Simulation summary

Formula, Symmetry, Case, Theory, Mean electron mass [m_e], measured
CuSbCl4, C2/m, -, PBE+D3(BJ), 0.71, -
SrPbTiSnO6, Pmmm, at 2.5 GPa, DFT-PBE, 0.40, -
B3O6Sb, "C2, No. 5", -, DFT-PBEsol, 0.87, -
GeO2, C2/c, -, DFT-PBEsol, 0.47, -
ordered In0.5Ga0.5S, "P-6m2, No. 187", -, AM05, 0.16, -
Sn3SiO8, R-3, -, DFT-PBEsol, 0.17, -
cubic perovskite GeO3Ti, -, -, revPBE, 0.29, -
wurtzite CdTe, -, -, mBJ, 0.15, CdTe (F-43m): electron mass 0.096 m_e